Calculated properties

formula & symmetry & case & functional & remark & result & measured \\
\hline
Ga$_{3}$AlB$_{4}$N$_{8}$ & Cm & neutral vacant Ga site (VGa) (site 1 of 2), 32-atom cell & DFT-r2SCAN & - & total spin magnetic moment of the cell 3 μB; largest local magnetic moment (spin contribution) 0.539 μB & - \\
Ag2HgSiSe3Te & Cm & Br substituting for Se (site 2 of 2), 1 in 12 & DFT-PBEsol & - & substitution energy E$_{sub}$ 0.14 eV & - \\
barium nickel bismuth oxide (Ba$_{2}$NiBiO$_{6}$) & Fm$\bar{3}$m & - & DFT-HSE06 & doubtful & DOS within ~0.4 eV of E$_{F}$ 0.098 states/eV per atom & - \\
Sn$_{2}$GeSi(010) surface & P2$_{1}$/m & 8.6 Å film, hydrogen-capped & DFT-r2SCAN & - & EA 3.44 eV & - \\
galena (PbS) & Fm-3m & neutral Li interstitial, 32-atom cell & DFT-r2SCAN & - & maximum atomic displacement in the host lattice 0.324 angstrom & - \\
Sc-Zr-Zn compound ScZrZn$_{2}$ & Fm$\bar{3}$m & (110) facet, 9.3 Å film & DFT-PBEsol & - & work function 3.99 eV & - \\
Bi$_{2}$Te$_{2}$Se(010) surface & P2$_{1}$/m & 8.7 Å film & HSE12s & doubtful: the cells may differ in a second way, such as a distortion that only some of them made, so their differences needn't come from the stated change & calculated E$_{g}$ (direct) 1.159 eV & Bi2Te2Se (R-3m): band gap 0.3 eV (n-type) \\
La8Pt4Pd12Al15Ni & I-4m2 & - & DFT-HSE06 & - & DOS within ~0.4 eV of E$_{F}$ 0.583 states/eV per atom & - \\
Al$_{5}$As$_{4}$Sb & Imm2 & neutral vacant As site (VAs) (site 1 of 2), 30-atom cell & DD-r2SCANH & - & calculated widest DOS gap near the Fermi level E$_{F}$ 0.356 eV; calculated E$_{gap}$ (HOMO-LUMO) 0.000 eV & - \\
GdNbO$_{4}$ (gadolinium niobate) & C2/c & Ag-on-Nb substitution (AgNb), 1 in 4 & TASK & - & calculated widest DOS gap near the Fermi level E$_{F}$ 2.900 eV; calculated E$_{gap}$ (HOMO-LUMO) 0.936 eV & undoped GdNbO4 (monoclinic fergusonite, C2/c): band gap 4.93 eV (powder, UV-vis diffuse reflectance) \\
Bi$_{2}$O$_{2}$Se (bismuth oxyselenide) & I4/mmm & Fe-on-Bi substitution (FeBi), 1 in 10 & DFT-PBEsol & - & calculated widest DOS gap near the Fermi level E$_{F}$ 0.256 eV; calculated E$_{gap}$ (HOMO-LUMO) 0.256 eV & - \\
Pd-Cu-Al compound PdCuAl$_{2}$ & P4/mmm & neutral vacant Cu site (VCu), 32-atom cell & DFT-PBEsol & - & DOS within ~0.4 eV of E$_{F}$ 0.221 states/eV per atom & - \\